## mercury zinc telluride (HgZn2Te3) (Imm2)
PBEsol results
calculated minimum direct band gap: 0.433 eV

## In2Ga3As4P (I-4m2)
HSE06 results
calculated minimum direct band gap: 0.982 eV
hole effective mass mh* harmonically averaged over directions: 0.131 mₑ

## TaNO (C2/m), -3% uniaxial strain along [001]
HSE06 results
calculated minimum direct band gap: 3.619 eV
lab value: unstrained TaNO (C2/m): smallest direct gap = 2.59 eV (powder, optical)

## ordered Hf0.5Ti0.5O2 (I4_1md), +3.6% [001] uniaxial strain, lateral dimensions fixed
HSE06 results
calculated minimum direct band gap: 4.030 eV
strain energy: 22.28 meV atom⁻¹
applied uniaxial stress (σ > 0 for tension): 16.54 GPa

## potassium sodium thallium iodide (KNaTl2I4) (P2/m)
WC results
calculated minimum direct band gap: 2.665 eV

## titanium tin platinum sulfide (TiSnPtS6) (P3m1)
LDA results
calculated minimum direct band gap: 0.381 eV

## zinc blende InP (F-43m)
HSE06 results
calculated minimum direct band gap: 1.389 eV
lab value: band gap = 1.34 eV (298 K)

## BaPtTeO6 (P312)
MS1 results
calculated minimum direct band gap: 2.579 eV

## Ba2Ag5LaSe5S (Cm)
BEEF-vdW results
calculated minimum direct band gap: 1.271 eV

## In3GaTeS3 (Pm), (001) in-plane biaxial strain of +0.5%
HSE06 results
calculated minimum direct band gap: 2.058 eV

## TeSeO6 (R-3), uniaxially strained by +1.2% along [0001]
HSE06 results
calculated minimum direct band gap: 2.546 eV

## BeCdGeTe4 (I-4)
TASK results
calculated minimum direct band gap: 1.598 eV